Computed values

rhombohedral CaHgO2 in R-3m, no. 166
functional: HSE
calculated direct band gap: 4.31 eV
crystal density: 6.48 g/cm^3

hexagonal LiBaSb in P63/mmc, no. 194
functional: HSE
calculated direct band gap: 1.45 eV

orthorhombic CsCr2NS2 in Pmm2, no. 25
functional: HSE
calculated direct band gap: 1.20 eV

rhombohedral RbHg(NO2)3 in R3, no. 146
functional: r²SCAN
calculated direct band gap: 2.49 eV

paratellurite (tellurium dioxide)
functional: HSE
calculated direct band gap: 4.20 eV
crystal density: 5.75 g/cm^3
energy relative to the most stable decomposition products: 12 meV/atom
observed: smallest direct gap 3.79 eV (alpha-TeO2 (paratellurite), powder, diffuse reflectance spectroscopy), density 5.99 g/cm³ (tetragonal, 298 K, X-ray density)

cubic Cs2LiYF6 in Fm-3m, no. 225
functional: HSE
calculated direct band gap: 9.65 eV

half-Heusler LuPtSb
functional: HSE
calculated direct band gap: 0.42 eV

rhombohedral LiSr3NbO6 in R-3c, no. 167
functional: HSE
calculated direct band gap: 4.96 eV
crystal density: 4.94 g/cm^3
energy relative to the most stable decomposition products: -10 meV/atom

rhombohedral Li2BeSbH in R3m, no. 160
functional: HSE
calculated direct band gap: 3.01 eV
crystal density: 3.17 g/cm^3
energy relative to the most stable decomposition products: 60 meV/atom

monoclinic CsGeH3 in Cm, no. 8
functional: r2SCAN+rVV10
calculated direct band gap: 3.16 eV

monoclinic Ca2SnGeTe4 in Cm, no. 8
functional: HSE
calculated direct band gap: 1.09 eV

rhombohedral BaCaO2 in R-3m, no. 166
functional: r2SCANh
calculated direct band gap: 3.80 eV
crystal density: 5.05 g/cm^3

H2O in Pca21
functional: r2SCAN+rVV10
calculated direct band gap: 6.20 eV
observed: H2O (ice, P63/mmc): optical gap 7.4 eV (ultraviolet absorption edge)

RbScF4 in P4/mmm
functional: HSE
calculated direct band gap: 8.31 eV

orthorhombic gallium vanadate in Cmcm, no. 63
functional: HSE
calculated direct band gap: 4.84 eV

trigonal LiCdGaF6 in P-31c, no. 163
functional: r²SCAN
calculated direct band gap: 5.31 eV

hexagonal magnesium thioaluminate in P63mc, no. 186
functional: HSE
calculated direct band gap: 3.17 eV
observed: MgAl2S4 (Pnma): optical gap 4.33 eV (at 13 K, by optical absorption, on a single crystal)

monoclinic KAgV2O6 in C2/c, no. 15
functional: HSE
calculated direct band gap: 3.35 eV

KC4N3 in R-3c
functional: HSE
calculated direct band gap: 5.09 eV

BeP2O4F4 in C2
functional: HSE
calculated direct band gap: 8.35 eV

monoclinic Sn3Se2S4 in C2/m, no. 12
functional: HSE
calculated direct band gap: 1.77 eV

cubic Mg4As2S in Fd-3m, no. 227
functional: HSE
calculated direct band gap: 0.89 eV

MgTe in P63/mmc
functional: r2SCAN+rVV10
calculated direct band gap: 1.16 eV
observed: MgTe (F-43m): band gap 3.6 eV

LiTlSe in P4/nmm
functional: HSE
calculated direct band gap: 1.30 eV